[DFT-PBE] tetragonal PTO, -2.25% strain along the [001] axis, no transverse cell relaxation (remark: without LO-TO splitting): maximum zone-center phonon frequency (no LO-TO splitting) = 738 cm⁻¹; vs lab value: unstrained PbTiO3 (tetragonal perovskite, P4mm): highest zone-centre phonon 626.8 cm⁻¹ (ceramic, 300 K, unpolarised Raman)
[PBE+D3] RbBr (rubidium bromide) (space group Fm3̄m), fixed KBr cell: conduction-band effective mass = 0.37 m₀
[PBE+D3(BJ)] WSTe (space group Pm): average volume per atom = 21.3 Å^3/atom
[DFT-PBE] gallium aluminum arsenide (Ga₂AlAs₃) (space group P3m1): calculated band gap E_g = 0.52 eV
[DFT-PBEsol] Ag-Cu-Al compound AgCuAl₃ (space group Cm), uniaxial [100] strain of +1.6%: DOS near E_F (about ±0.2 eV) = 0.326 states/eV per atom, E(ε) − E(0) = 0.731 meV atom⁻¹, longitudinal stress in uniaxial tension (+) or compression (−) = 0.788 GPa
[Stillinger-Weber (force field)] HgZnSeTe (space group R3m): Hill-averaged shear modulus G_H = 20.69 GPa, Young's modulus (Voigt–Reuss–Hill average) = 54.98 GPa, stiffness matrix element C11 = 79.52 GPa, stiffness matrix element C12 = 38.67 GPa, stiffness matrix element C13 = 38.26 GPa, stiffness matrix element C33 = 91.98 GPa
[PBE+D3(BJ)] In₂Al₃NAs₄ (space group Cm): average volume per atom = 22.1 Å^3/atom
[PBE+U] bismuth iron vanadium oxide (BiFeVO₅) (space group P1̄): largest single-site spin moment (m_max) = 3.740 μB
[MACE-MPA-0 (machine-learned potential)] Li₆S₂HI (space group C2): Hill-averaged shear modulus G_H = 12.65 GPa, Young's modulus (Voigt–Reuss–Hill average) = 32.77 GPa
[DFT (LDA)] ordered Sn₀.₂Ge₀.₈Se₀.₂Te₀.₈ (space group Cm), under biaxial strain of -3% in the (100) plane, other dimensions fixed (remark: doubtful: the gap is so narrow that the bands may be inverted): hole eff. mass (directional harmonic avg.) = 0.095 m₀
[LDA (VWN)] α-mercury(II) iodide (space group P4₂/nmc), ε_biax = -2.4% in the (001) plane: calculated band gap E_g = 0.91 eV; vs lab value: unstrained HgI2 (P42/nmc): band gap 2.13 eV (300 K)
[DFT-PBE] ZrSi₂C₂Sn (space group Imm2): DOS near E_F (about ±0.2 eV) = 0.519 states/eV per atom